DFT results

Calculations on monoclinic GaMnBaF₇ [C2/c, no. 15] with r2SCAN+U yield a calculated band-gap energy of 4.12 eV.
With hybrid DFT (HSE06), we obtain for hexagonal Lu₂CSe [P6₃/mmc, no. 194] a calculated band-gap energy of 0.32 eV.
With hybrid DFT (HSE06), we obtain for monoclinic Co₁₆CdGe₇O₃₂ [Cm, no. 8] a calculated band-gap energy of 1.62 eV.
With GW (G₀W₀@r2SCAN), we obtain for monoclinic Nb₄Ti₃Ra₂O₁₈ [P2₁/c, no. 14] a calculated band-gap energy of 4.52 eV.
Calculations on cubic Cd₃MgSe₄ [P4̄3m, no. 215] (start: r²SCAN) with GW (G₀W₀@r2SCAN) yield a calculated band-gap energy of 2.38 eV.
Experiment gives Ga0.5In0.5As (alloy, F-43m) a band gap of 0.72 eV (polycrystal, 300 K, direct, n = 5e16 to 2.5e18 cm-3, photoconductivity). With DD-RSH-CAM with spin-orbit coupling, we obtain for CuAu-I ordered InGaAs2 [P-4m2] a calculated band-gap energy of 0.60 eV.
Calculations on monoclinic Sc₂MgSi₂O₈ [P2₁/c, no. 14] with hybrid DFT (HSE06) yield a calculated band-gap energy of 6.57 eV.
With hybrid DFT (HSE06), we obtain for YInTe2 [R-3m] a calculated band-gap energy of 0.23 eV.
Calculations on orthorhombic CuC₆O₂NH₄ [Fdd2, no. 43] with hybrid DFT (HSE06) yield a calculated band-gap energy of 2.20 eV.
Calculations on monoclinic Ag₃CsSe₂ [C2/m, no. 12] with hybrid DFT (HSE06) yield a calculated band-gap energy of 0.99 eV.
Calculations on tetragonal Ga₂Ca₃O₆ [I4/mmm, no. 139] with DFT (r2SCAN) yield a calculated band-gap energy of 2.24 eV.
With HSE06+D3, we obtain for monoclinic Zn₂Cd₂Te₃Se [C2, no. 5] a calculated band-gap energy of 1.86 eV.
With HSE06 with spin-orbit coupling, we obtain for orthorhombic ZnCu₂GeTe₂S₂ [Pmn2₁, no. 31] a calculated band-gap energy of 1.34 eV.
Calculations on Pr2SeS2 [P-3m1] with hybrid DFT (HSE06) (remark: 4f levels left out) yield a calculated band-gap energy of 2.75 eV.
Calculations on monoclinic Ba₆Si₂O [P2₁/c, no. 14] with evGW0 yield a calculated band-gap energy of 0.27 eV.
Calculations on CsNdW2O8 [C2/c] with hybrid DFT (HSE06) (remark: 4f levels left out) yield a calculated band-gap energy of 5.15 eV.
In the lab, SmNbO4 (C2/c) shows a band gap of 4.95 eV (monoclinic fergusonite, powder, UV-vis diffuse reflectance). With hybrid DFT (HSE06), we obtain for SmNbO4 [C2/c] (remark: 4f levels left out) a calculated band-gap energy of 5.20 eV.
Calculations on monoclinic HfK₂I₆ [C2/m, no. 12] with hybrid DFT (HSE06) yield a calculated band-gap energy of 3.11 eV.
Calculations on hexagonal GaSr₃N₃ [P6₃/m, no. 176] with hybrid DFT (HSE06) yield a calculated band-gap energy of 1.42 eV.
Measurements on Y2SrO4 (Pnma) find a band gap of 6.1 eV (vacuum-ultraviolet reflectance). Calculations on orthorhombic Y₂SrO₄ [Pnma, no. 62] with hybrid DFT (HSE06) yield a calculated band-gap energy of 5.31 eV.
With G0W0 with spin-orbit coupling, we obtain for tetragonal CdMgSi₂As₄ [I4̄, no. 82] a calculated band-gap energy of 2.04 eV.
With DD-RSH-CAM, we obtain for BeSiP2 [I-42d] a calculated band-gap energy of 1.93 eV.
Calculations on tetragonal In₂LiAsSe₂ [I4̄m2, no. 119] with hybrid DFT (HSE06) yield a calculated band-gap energy of 1.46 eV.
When ZrO2 (P21/c) is measured, the band gap is 5.5 eV. Calculations on ferroelectric orthorhombic ZrO₂ with HSEsol yield a calculated band-gap energy of 5.52 eV.